Calculated properties

Crystal & Symmetry & System & experiment & Method & Result \\
\hline
ZnMn2Se4 & I41/amd & Mg substituting for Zn, 1 in 4 & - & PBE & lattice constant a 7.597 Å; lattice constant c 10.71 Å; mean distance from the doped site to its 4 nearest neighbours 2.561 Å; change in volume per atom 1.340 % \\
trigonal MgCdZnO3 & P3m1, No. 156 & - & - & SevenNet-0 (machine-learned potential) & lowest optical phonon at the zone centre (negative if imaginary) 96.24 cm⁻¹ \\
monoclinic SnGeSi6 & Cm, No. 8 & - & - & GFN1-xTB (tight binding) & bulk modulus 84 GPa \\
tetragonal ZrSiO4 & I41/amd, No. 141 & - & a = 6.604, c = 5.979 Å (zircon, powder, synthetic, undoped, X-ray diffraction), density = 4.65 g/cm³ (zircon, high-type zircon) & PBE & lattice constant a 6.677 Å; lattice constant c 6.030 Å; density 4.529 g/cm³; mean distance to the nearest neighbour 1.725 Å; shortest distance between two atoms 1.640 Å \\
MgO & - & neutral Va_{Mg}, calculated in a cell of 54 atoms & - & rVV10 & net spin moment of the cell 1.996 μB; largest spin moment on one atom 0.170 μB \\
trigonal MgZn2O3 & P3m1, No. 156 & neutral Va_{O} (site 5 of 6), 36-site supercell, all Δμ = 0 relative to the elemental phases & - & MACE-MPA-0 (machine-learned potential) & formation energy 4.3 eV \\
Si2CGe & P-4m2 & neutral Si-on-C antisite, 32-atom cell, from the pure elements & - & PET-MAD-S 1.6 (machine-learned potential) & formation energy -0.3 eV \\
tetragonal LaNiBN & P4/nmm, No. 129 & - & a = 3.72, c = 7.59 Å & PBE & lattice constant a 3.746 Å; lattice constant c 7.471 Å \\